DFT results

Crystal	Symmetry	Method	Remark	Total magnetic moment per atom [μB per atom]	expt.
rhombohedral In3Sn4O12	R3	DFT-r2SCAN	-	0.00	-
cubic Sc3MgO	Pm-3m	DFT-r2SCAN	-	0.00	-
cubic ScZrCo2	Fm-3m	DFT-r2SCAN	-	0.30	-
tetragonal PbHf2O6	P4_2/mnm	DFT-r2SCAN	-	0.00	-
hexagonal PrHS	P6_3/mmc	DFT-r2SCAN	4f moments left out	0.00	-
tetragonal Rb2K2Ge9	I4mm	DFT-r2SCAN	-	0.00	-
tetragonal CaBe2N2	I4/mcm	DFT-PBEsol	-	0.00	-
tetragonal MnFeB2	I4_1md	DFT-r2SCAN	the magnetic order is undecided	1.04	MnFeB2 (alloy, Pnma): saturation moment per atom 0.6816 μB (magnetometry)
rhombohedral TiTa8V	R-3m	DFT-r2SCAN	the magnetic order is undecided	0.05	-
tetragonal MnFe4CoRh2	P4/mmm	DFT-r2SCAN	-	2.40	-
orthorhombic YRe4Si2	Cmmm	DFT-r2SCAN	-	0.00	-
Ti2Ta2AlC3 MAX phase	-	DFT-r2SCAN	-	0.00	-